1. TmCd3 in Pm-3m: PBEsol net spin moment 0.3 μ_B/atom
2. SnFeMg in P4/nmm, spins up-up-down-down: BLYP net spin moment 0.0 μ_B/atom
3. Cu$_{6}$GdLaCa in P$\bar{6}$m2: PBEsol net spin moment 0.8 μ_B/atom
4. CrSb$_{2}$ in Pnn2, -1% uniaxial strain along [100]: LDA net spin moment 0.0 μ_B/atom; vs observed: unstrained CrSb2 (I4/mcm): saturation moment per atom = 0.4 μB (saturation moment)
5. GaFe$_{2}$ in P$\bar{3}$m1: rMGGAC net spin moment 1.7 μ_B/atom
6. HfMn$_{2}$TeO$_{8}$ in Cmmm, spins alternating (001) planes: ωB97X net spin moment 0.0 μ_B/atom
7. Ag2Cu2O3 in I41/amd, at 6 GPa: WC (remark: doubtful) net spin moment 0.0 μ_B/atom
8. CrNb$_{3}$RuN$_{5}$ in Imm2: WC net spin moment 0.3 μ_B/atom
9. HfMnCu$_{2}$S$_{4}$ in I$\bar{4}$2m, -1% biaxial strain in the (010) plane: HSE06 net spin moment 0.0 μ_B/atom
10. Sc2CrNi9 in P4/mmm, on the lattice of Sc2CrPt9: vdW-DF2 net spin moment 0.1 μ_B/atom
11. HgMnF$_{2}$ in C2/m: MGGAC net spin moment 0.0 μ_B/atom
12. Fe3Co3Ni in I4mm, +2.4% biaxial strain in the (110) plane, other dimensions held: r2SCAN net spin moment 2.1 μ_B/atom
13. VTaCuO$_{6}$ in P$\bar{1}$, P-1 order with 33% unlike pairs: r2SCAN (remark: not the ground state) net spin moment 0.1 μ_B/atom
14. Al$_{2}$Fe$_{5}$Cr in I4/mmm, -2.4% uniaxial strain along [001]: r2SCAN (remark: doubtful: it relaxed to a cell whose proportions differ from the given one's by over 8%) net spin moment 1.5 μ_B/atom
15. Re$_{2}$Ta$_{2}$STe$_{7}$ in P3m1, on the lattice of V2Re2STe7: r2SCAN net spin moment 0.2 μ_B/atom
16. AgNiRhCo in Cmm2, on the lattice of RuRhNiAg: HSE06 net spin moment 0.9 μ_B/atom
17. rhodochrosite (manganous carbonate) in R-3c: PBEsol net spin moment 0.0 μ_B/atom
18. Mn3AlTe6 in Pm, at 3 GPa: PBEsol net spin moment 0.9 μ_B/atom
19. AlNi$_{6}$Fe$_{5}$ in Immm, +1.5% uniaxial strain along [001]: PBEsol net spin moment 1.3 μ_B/atom
20. Cr$_{5}$Ge$_{3}$C in P6$_{3}$/mcm, -3.6% uniaxial strain along [0001], other dimensions held: r2SCAN net spin moment 0.7 μ_B/atom
21. VSn4S4Se6 in P3m1: HSE06 net spin moment 0.1 μ_B/atom
22. Ga$_{2}$Ir$_{4}$VMg in P4/mmm: BEEF-vdW net spin moment 0.1 μ_B/atom
23. RuBa$_{3}$O$_{6}$ in C2/m: r2SCAN net spin moment 0.2 μ_B/atom
24. SnDyO in P4/nmm: PBEsol+SOC (remark: not the ground state) net spin moment 1.6 μ_B/atom
25. Mo$_{2}$VSn$_{2}$Te$_{10}$ in P$\bar{3}$m1: TM net spin moment 0.1 μ_B/atom
26. RuCoSi in P4/nmm, +1.5% biaxial strain in the (001) plane: r2SCAN net spin moment 0.5 μ_B/atom
27. Co$_{6}$IrCu$_{2}$Ru$_{6}$ in Cm: r2SCAN (remark: not the ground state; doubtful: two programs disagree under PBEsol) net spin moment 1.1 μ_B/atom
28. Pt$_{2}$Fe$_{3}$ in P6$_{3}$/mmc: PBEsol+SOC net spin moment 2.0 μ_B/atom
29. Co$_{3}$RuGeSi$_{3}$ in R3, -1% biaxial strain in the (0001) plane: LDA net spin moment 0.1 μ_B/atom
30. RhAuMnHf in F$\bar{4}$3m: r2SCAN net spin moment 1.2 μ_B/atom
31. Al$_{3}$Fe$_{5}$ in Cmmm, +0.75% uniaxial strain along [001]: WC net spin moment 0.4 μ_B/atom
32. Cr3FeS4 in I-42m: PBEsol (remark: doubtful) net spin moment 1.0 μ_B/atom